crystal	symmetry	case	theory	volume [Å³/atom]	measured
Ba2(NO3)(OH)3	P-62m	-	DFT (r2SCAN)	13.2	volume 13.09 Å³/atom (150 K, diffraction)
Co2AsS3	P2_1	-	DFT (PBEsol)	13.4	-
LiHgZn	Pnma	-	DFT (r2SCAN)	17.2	-
Zr2CP	P6_3/mmc	-	DFT (r2SCAN)	15.8	-
TaNSe	Pmmn	-	DFT (r2SCAN)	19.4	-
Cs7CdBC57	Pm	-	DFT (r2SCAN)	14.3	-
LiZnSiPN4	Pc	-	r2SCAN+rVV10	9.7	-
Cs2LuF5	Amm2	-	PBE0	20.5	-
Li4Mg2AlSi	R-3m	-	DFT (r2SCAN)	17.2	-
MoTe2O7	Pmn21	-	r2SCAN+rVV10	15.4	MoTe2O7 (P21/c): volume 14.51 Å³/atom (diffraction)
ZrRh	Cmcm	-	DFT (r2SCAN)	18.0	ZrRh (Pm-3m): volume 17.89 Å³/atom (diffraction)
Ba2Sr2Ti3GeO12	R-3m	-	DFT (r2SCAN)	12.1	-
ThZrTe2	P4/mmm	-	r2SCAN+rVV10	25.5	-
Sc2TcIn	P4/mmm	-	DFT (r2SCAN)	19.6	-
K3Nb2Cl15	C2	-	r2SCAN+rVV10	28.4	-
CsNaCdO2	I-4m2	-	DFT (r2SCAN)	19.5	-
Ti4AlGeN2	P-6m2	-	DFT (r2SCAN)	12.9	-
Tl2MgSiSe4	P4/nbm	-	r2SCAN+rVV10	26.4	-
Li2ZnSe2	P2/m	-	r2SCAN+rVV10	18.8	-
Ca4Mg	P6_3/mmc	-	DFT (r2SCAN)	39.3	-
RbB2F7	Cm	-	DFT (r2SCAN)	16.0	-
osmium tetraphosphide	C2/m	-	DFT (r2SCAN)	18.4	-
Pb2SnGeTe4	Cmmm	-	r2SCAN+rVV10	31.7	-
CsRbBr5Cl	Pmn2_1	spin-unpolarized	r2SCAN+rVV10	34.8	-